First-principles data

alpha-YAl3; DFT (LDA); E_form: -0.5 eV per atom [experiment: formation enthalpy = -186 kJ/mol (give or take 0.019, at 298 K, by high-temperature Calvet calorimetry)]
Sr2BN2Cl (Pnma); DFT (r2SCAN); E_form: -1.7 eV per atom
GdMg3Mo6O15N (P3m1); r²SCAN+U; E_form: -2.2 eV per atom
NiPd3 intermetallic (P4/nmm); DFT (r2SCAN); E_form: 0.0 eV per atom
Fe3Ni6H8 (iron nickel hydride) (C2/m); DFT (r2SCAN); E_form: 0.1 eV per atom
Li2ZnSi2Te2Se4 (Fdd2); r²SCANh; E_form: -0.8 eV per atom
RuO4 (ruthenium oxide) (C2/c); optB86b-vdW; E_form: -0.8 eV per atom [experiment: formation enthalpy = -240 kJ/mol (monoclinic, 298 K)]
Ca8Gd15AuO32 (C2/m); DFT (r2SCAN); E_form: -3.3 eV per atom
Si2(CN2)3 (R-3c); hybrid DFT (HSE06); E_form: -0.1 eV per atom
Mo2O3 (molybdenum oxide) (Pbcn); DFT (r2SCAN); E_form: -1.8 eV per atom
AcIr2Si2 (actinium iridium silicide) (P21/c); DFT (r2SCAN); E_form: -1.1 eV per atom
BiSe (bismuth selenide) (Cmcm); r²SCAN+D4; E_form: -0.2 eV per atom [experiment: BiSe (P-3m1): formation enthalpy = -48.1 kJ/mol, or -0.249 eV/atom (298.15 K, direct synthesis calorimetry)]
Bi5AlTiSi5O21 (P1); B3LYP; E_form: -2.4 eV per atom
PtS2 (platinum sulfide) (P-3m1); HSE06+D3; E_form: -0.4 eV per atom [experiment: formation enthalpy = -108.8 kJ/mol]
Ti3Hg2C2 (R-3m); DFT (r2SCAN); E_form: -0.7 eV per atom
BN (P63mc); hybrid DFT (HSE06); E_form: -1.3 eV per atom [experiment: BN (phase not stated): formation enthalpy = -254.4 kJ/mol (298 K)]